Ni2B (I4/mcm): calculated and measured properties

Band gap. Calculations give 0.00 eV with HSE12s, 0.00 eV with HSEsol, 0.00 eV with r²SCAN, 0.00 eV with MS1, 0.00 eV with PBE, 0.00 eV with PBEsol, 0.00 eV with HSE06, 0.00 eV with SOGGA11, 0.00 eV with vdW-DF2, 0.00 eV with vdW-DF-cx, 0.00 eV with LDA (VWN), 0.00 eV with SCAN+rVV10, 0.00 eV with LDA and 0.00 eV with WC. Measurements give 0 eV (metallic, no gap).

Lattice thermal conductivity at 300 K. Calculations give 15 W/(m K) with r²SCAN. Measurements give 0.55 W/(cm K), or 55 W/(m K) (thermal conductivity, 290 K).

Formation energy. Calculations give -0.094 eV/atom with vdW-DF2, -0.353 eV/atom with PBEsol, -0.326 eV/atom with PBE+D3, -0.291 eV/atom with PBE, -0.265 eV/atom with BEEF-vdW, -0.213 eV/atom with HSE06, -0.101 eV/atom with r2SCAN0, -0.288 eV/atom with r²SCAN, -0.285 eV/atom with rev-vdW-DF2, -0.205 eV/atom with PBE0, -0.279 eV/atom with revPBE, -0.272 eV/atom with RPBE, -0.288 eV/atom with vdW-DF3-opt2 and -0.22 eV/atom with RPA, on the r2SCAN structure. Measurements give -63.8 kJ/mol, or -0.22 eV/atom (formation enthalpy, tetragonal, 298 K).

Lattice constant c. Calculations give 4.25 Å with r2SCAN-L, 4.21 Å with PBEsol, 4.295 Å with optB88-vdW, 4.251 Å with HSE06, 4.3 Å with RPBE, 4.214 Å with r²SCAN, 4.249 Å with optB86b-vdW, 4.253 Å with rev-vdW-DF2, 4.267 Å with PBE, 4.174 Å with LDA, 4.274 Å with LAK, 4.192 Å with HSE06+D3, 4.253 Å with PBE0 and 4.229 Å with vdW-DF-cx. Measurements give 4.244 Å (CuAl2 type), 4.245 Å (CuAl2 type (C16), X-ray diffraction) and 4.247 Å (XRD).

Volume. Calculations give 8.505 Å³/atom with HSE06, 8.74 Å³/atom with PET-OMat (a learned potential that was trained on PBE), at its own relaxed structure and not DFT's, 8.489 Å³/atom with PBEsol, 8.53 Å³/atom with PET-OMATPES (a learned potential that was trained on r2SCAN), at its own relaxed structure and not DFT's, 8.5 Å³/atom with MS2, 8.71 Å³/atom with r2SCAN-L, 8.87 Å³/atom with LAK, 8.25 Å³/atom with LDA, 8.53 Å³/atom with r²SCAN, 8.46 Å³/atom with AM05, 8.49 Å³/atom with PBE0, 8.488 Å³/atom with PET-OMAD-S (machine-learned potential), 8.735 Å³/atom with PET-OMat-S (machine-learned potential) and 8.796 Å³/atom with PBE. Experiment gives 8.82 Å³/atom (diffraction).

Resistivity at 300 K. Calculations give 8.2 μΩ cm with r²SCAN, 8.154 μΩ cm with PBEsol and 8.13 μΩ cm with phonons alone in r2SCAN, at 300 K. Measurements give 14 μΩ cm (298 K).